How well do first-principles methods describe C11H8FN3O (Pc)?

### Volume
| source | value | notes |
|---|---|---|
| r2SCAN+rVV10 | 9.42 Å³/atom | calculated |
| lab | 9.96 Å³/atom | 173 K, diffraction |